Crystal, Space group, Case, observed, Functional, Remark, Result
trigonal GaAlP₂, P3m1, -3% uniaxial strain along [11-20], -, PBE+D3(BJ), without LO-TO splitting, highest-frequency Γ mode without LO–TO splitting 452 cm-1
trigonal MgZnO₂, P3m1, -, -, DFT (PBE), -, ε_s 7.9
Cd2MgMoO6, I4/m, -, -, DFT-LDA, doubtful, m_e* 0.34 m_0
ZrCo6Ge4Si2, P-6m2, -, -, DFT (PBEsol), -, volume 12.5 Å3/atom
trigonal La₃Mn₅ZrO₁₄, P321, -, -, PBE+U, -, largest local spin magnetic moment μ_spin 4.250 μ_B
monoclinic Ti₂MoPtSi₄, Pm, at 4 GPa, -, DFT (PBE), -, "near-Fermi-level density of states (DOS, window half-width ≈ 0.2 eV) 0.462 states/eV per atom"
monoclinic Sb₂S₃, C2/m, at 2 GPa, Sb2S3 (Pnma) at ambient pressure: band gap = 1.62 eV, PBEsol+D3(BJ), -, computed band gap 0.35 eV
tetragonal Ni₂PtPd, I4/mmm, -, -, DFT-LDA, -, "near-Fermi-level density of states (DOS, window half-width ≈ 0.2 eV) 1.649 states/eV per atom; mean Fermi velocity ⟨v_F⟩ 2.442 10⁵ m/s; spin polarization near the Fermi level -60.31 %; largest local spin magnetic moment μ_spin 0.752 μ_B"
orthorhombic In₃P₂Sb, C222, -, -, DFT (PBE), -, volume 29.5 Å3/atom
GaSbSe3, -, "sheet, +3% biaxial strain in its plane", -, DFT (PBE), -, elastic strain energy 15.99 meV/atom; average in-plane stress (tensile positive) 3.672 N/m
CeYAl4, F-43m, -, -, DFT (PBE), -, volume 20.7 Å3/atom
rhombohedral Hf₂CN, R-3m, +3% biaxial strain in the (11-20) plane, -, DFT (PBEsol), -, computed band gap 0.00 eV
α-MgCl₂, R-3m, -, -, PET-OMAD-S+D3(BJ) (machine-learned potential), -, G_VRH 12.98 GPa; E_Hill 33.30 GPa; c11 75.16 GPa; c12 20.66 GPa; c13 10.88 GPa; c33 26.85 GPa
trigonal HfCl₃, P-31m, -, HfCl3 (phase not stated): formation enthalpy = -778 kJ/mol, rSCAN, doubtful: it includes the strain energy of another functional's geometry, heat of formation -1.89 eV atom⁻¹
TlAlSb2, P-4m2, -, -, DFT (PBE), -, lowest q = 0 optical phonon frequency ν_opt (minus sign if imaginary) 35.42 cm-1
monoclinic Pb₂SeTe, Cm, -, -, DFT (PBEsol), -, volume 30.8 Å3/atom
kesterite Cu₂HgSnSe₄, -, -1% biaxial strain in the (001) plane, unstrained Cu2HgSnSe4 (I-42m): volume = 24.25 Å³/atom (diffraction), PBEsol+D3(BJ), -, volume 24.1 Å3/atom
orthorhombic WTiO₄, Cmmm, +3.6% shear strain between [100] and [001], -, vdW-DF-C09, -, "near-Fermi-level density of states (DOS, window half-width ≈ 0.2 eV) 0.588 states/eV per atom; elastic strain energy 5.314 meV/atom; shear stress τ 4.354 GPa"
orthorhombic Sn₃Si₃C₂Ge₄, Pmm2, -1% biaxial strain in the (100) plane, -, r2SCAN meta-GGA, -, largest Ge–ligand distance in the first coordination shell 2.567 Å; lattice strain Δd/d_0 of the (100) planes 0.795 %
stranskiite (CuZn₂As₂O₈), -, +0.75% biaxial strain in the (010) plane, unstrained CuZn2As2O8 (P-1): volume = 12.04 Å³/atom (diffraction), MACE-MPA-0 (machine-learned potential), -, volume 12.9 Å3/atom
cubic Ga₃Ge, Pm-3m, -, -, DFT-LDA, doubtful: it includes the strain energy of another functional's geometry, heat of formation 0.16 eV atom⁻¹
monoclinic Ga₄SeS₃, Pm, -, -, DFT (PBEsol), -, direction-averaged hole mass m_h (harmonic mean) 0.563 m_0; G_VRH 13.93 GPa; E_Hill 35.59 GPa; Poisson's ratio (Voigt–Reuss–Hill average) 0.277; longitudinal wave velocity of the polycrystalline aggregate 3.323 km/s
Mo, P6/mmm, -, Mo (Im-3m): volume = 15.57 Å³/atom (diffraction), spline MEAM (force field), -, volume 16.0 Å3/atom
orthorhombic LaFeLu₂O₆, Amm2, -, -, DFT (PBE), -, volume 13.5 Å3/atom